First-principles data

At the GGA-PBE level, the Ta2MoCo (110) surface (No. 225) (thickness t = 6.7 Å) shows a density of electronic states g(E) within roughly 0.2 eV on either side of the Fermi level of 1.010 states/eV per atom, a DOS spin polarization near EF of -0.51 % and a largest atomic spin magnetic moment of 1.110 Bohr magnetons.

At the GGA-PBE level, the neutral point defect C_i in TaWMo2N4 (No. 156) (32-site supercell, all Δμ = 0 relative to the elemental phases) (remark: doubtful: it includes the strain energy of another functional's geometry) shows an E_f of 4.55 eV.

At the r²SCAN level, Tl3AsSeS2 (No. 8) shows a hole conductivity effective mass (directional harmonic mean) of 0.687 m_0.

At the SevenNet-0 (machine-learned potential) level, the neutral point defect V_O (site 2 of 2) in Al2O3 (No. 60) (O-rich limit, 40-atom supercell) shows an E_f of 7.61 eV.

According to r²SCAN, the PdPtSn8 (100) surface (No. 21) (thickness t = 9.6 Å) has a density of electronic states g(E) within roughly 0.2 eV on either side of the Fermi level of 0.396 states/eV per atom.

According to GGA-PBE, Mg substituting for In in TlInBi2 (Pmma) (25% Mg) has a density of electronic states g(E) within roughly 0.4 eV on either side of the Fermi level of 0.487 states/eV per atom.

According to optB86b-vdW, the point defect Sb_S in Pb3S2Se (No. 164) (1 of 8 replaced) (remark: doubtful: it includes the strain energy of another functional's geometry) has an energy of substitution of 2.26 eV.

According to r²SCAN, the MgSiO3 (001) surface (No. 12) (thickness t = 16.7 Å) has an IP of 6.29 eV.

At the PET-OMat-S+D3(BJ) (machine-learned potential) level, ZrSnN2Cl2 (No. 12) shows a formation energy of -1.20 eV atom⁻¹.

According to GGA-PBEsol, the CrB-type NiB (100) surface (thickness t = 4.3 Å) has an E_vac − EF of 4.94 eV.

At the GGA-PBE level, the Ni6AuCu2Sn3 (10-10) surface (No. 164) (thickness t = 3.6 Å) (remark: doubtful: it includes the strain energy of another functional's geometry) shows an E_surf of 1.30 J m⁻².

According to GGA-PBE, the (10-10) surface of hcp Al (P63/mmc) (12.3 Å film) has an E_vac − EF of 4.02 eV. In the lab, Al (fcc, Fm-3m) shows a work function of 4.2 eV (photoelectric).

At the PET-OMAD-S (machine-learned potential) level, the WC-type VN (11-20) surface (No. 187) (thickness t = 6.9 Å) shows an E_surf of 3.40 J m⁻².

According to r²SCAN, TaPb2SiGe4 (No. 111) has a formation energy of 0.45 eV atom⁻¹.

At the SevenNet-l3i5 (machine-learned potential) level, the neutral point defect V_Ag (site 2 of 3) in Ag5CuSn2 (No. 25) (32-site supercell, all Δμ = 0 relative to the elemental phases) shows an E_f of 0.31 eV.

At the PBE+D3 level, the point defect C_N (site 1 of 4) in alpha-Si3N4 (No. 159) (1 of 16 replaced) (remark: doubtful: it includes the strain energy of another functional's geometry) shows an energy of substitution of 3.48 eV.

According to GGA-PBEsol, the neutral point defect V_O in a sheet of MgTiO3 (30-site supercell, all Δμ = 0 relative to the elemental phases) has an E_f of 5.69 eV.

At the GGA-PBE level, the BiSbSeTe2 (010) surface (No. 8) (thickness t = 8.5 Å) (remark: doubtful: it includes the strain energy of another functional's geometry) shows an E_surf of 0.34 J m⁻².

According to GGA-PBEsol, the B27 TiSi (100) surface (thickness t = 9.8 Å) (remark: doubtful: it includes the strain energy of another functional's geometry) has an E_surf of 2.55 J m⁻².

At the PBEsol+D3(BJ) level, In2Al2AsPSb2 (Pm) (remark: doubtful: it includes the strain energy of another functional's geometry) shows a ΔH_mix relative to InAlAsSb (Pm) and InAlPSb (Pm) of 6.681 meV/atom.

According to GGA-PBE, tetragonal LaVO4 (No. 141) has a cell length a of 7.520 Å and a c of 6.563 Å. In the lab, LaVO4 (I41/amd) shows a = 7.458, c = 6.542 Å (X-ray diffraction).

According to GGA-PBEsol, P substituting for As in MoAs (I41md) (under +0.5% of biaxial strain in the (001) plane, 10% P) has a density of electronic states g(E) within roughly 0.4 eV on either side of the Fermi level of 0.643 states/eV per atom.

At the TPSS level, the BiS2 (001) surface (No. 12) (thickness t = 22.0 Å) shows an IP of 4.87 eV.

At the GGA-PBEsol level, ordered PtGe0.5Si0.5 (No. 11) shows a density of electronic states g(E) within roughly 0.2 eV on either side of the Fermi level of 0.246 states/eV per atom.

At the PET-OMat-S+D3(BJ) (machine-learned potential) level, Sb2Te3 (No. 62) shows a formation energy of -0.09 eV atom⁻¹. Experiment gives Sb2Te3 (rhombohedral, R-3m) a formation enthalpy of -56.5 kJ/mol (298 K).

At the GGA-PBE level, the neutral point defect V_La in LaAuAl3 (No. 107) (supercell of 25 atoms) shows a density of electronic states g(E) within roughly 0.4 eV on either side of the Fermi level of 0.388 states/eV per atom.

According to HSE06, the (0001) surface of alpha-quartz GeO2 (P3221) (7.7 Å film) has a CBM depth below vacuum of 5.33 eV.

At the GGA-PBE level, the neutral point defect V_N in ordered Sc0.5Ga0.5N (No. 166) (supercell of 28 atoms) shows a mean radial displacement of the defect's first coordination shell (positive outward) of 0.050 Å and a maximum host-atom displacement of 0.064 Å.

At the GGA-PBEsol level, FeWCoNi (No. 67) shows a density ρ of 12.90 g/cm3, an average nearest-neighbor distance of 2.494 Å, a cell length a of 5.036 Å, a b-axis lattice constant of 7.269 Å, a c of 5.026 Å and a W–neighbour distance averaged over the 12 closest atoms of 2.534 Å.

At the PBE+D4 level, the Ag2F (11-20) surface (No. 164) (thickness t = 4.3 Å) shows an E_vac − EF of 4.44 eV.

According to PBE+D3, the Al2NP (11-20) surface (No. 156) (thickness t = 3.5 Å) has a CBM depth below vacuum of 3.07 eV.

According to r²SCAN, the Co2NiSi6 (100) surface (No. 139) (thickness t = 3.8 Å) has an E_vac − EF of 4.81 eV.